Simulation summary

## GeSi5N8 (space group Pm), +1.5% biaxial strain in the (001) plane
GGA-PBEsol results
volume: 11.0 Å³/atom

## CrTi<sub>6</sub>C<sub>4</sub>Al (space group P-6m2, no. 187), (0001)-plane biaxial strain: +1%
GGA-PBEsol results
electronic density of states near the Fermi level (within about 0.4 eV): 0.455 states/eV per atom
spin polarization P close to the Fermi level: 4.17 %
maximum local spin moment: 2.594 Bohr magnetons

## MnNiF4 (space group Cmmm), -0.8% uniaxial strain along [100]
PBE+U results
maximum local spin moment: 4.685 Bohr magnetons

## bismuth chloride (space group Pm-3m, no. 221), (001)-plane biaxial strain: -2%
PBE+D3 results
calculated energy band gap: 0.82 eV

## NiCo<sub>2</sub>Se<sub>4</sub> (space group Fd-3m, no. 227)
GGA-PBEsol results
lattice parameter a: 9.720 Å
density: 7.124 g/cc
average nearest-neighbour interatomic distance: 2.282 Å
smallest first-neighbour distance of nickel: 2.256 Å
largest Ni–ligand distance in the first coordination shell: 2.256 Å

## Mg₆SeSTe₄ (space group #21)
GGA-PBE results
ΔH<sub>f</sub>: -1.00 eV per atom

## Zr2AlC MAX phase (space group P63/mmc)
r²SCAN results
lattice parameter a: 3.319 Å
unit-cell edge length c: 14.59 Å
density: 5.285 g/cc
average nearest-neighbour interatomic distance: 2.486 Å
measured: a = 3.324, c = 14.571 Å (polycrystal, XRD), density 5.3 g/cm³ (theoretical density from lattice parameters)

## cubic strontium stannate (space group Pm-3m, no. 221)
GGA-PBEsol results
calculated energy band gap: 1.35 eV
measured: SrSnO3 (Pnma): band gap 3.9 eV (powder, 295 K, UV-Vis-NIR reflectance)